Simulation summary

PET-MAD-S 1.6 (machine-learned potential) run on ThCu2 (space group P6/mmm) finished: volume = 19.7 Å³ per atom [experimental value: volume = 19.02 Å³/atom (diffraction)]
PET-OMat-S (machine-learned potential) run on GaIn2As3 (space group Cm) finished: volume = 27.6 Å³ per atom
DFT-PBE run on Al2InBP4 (space group Pm) finished: volume = 19.5 Å³ per atom
DFT-PBEsol run on W3Nb3C5 (space group Cm) finished: volume = 11.4 Å³ per atom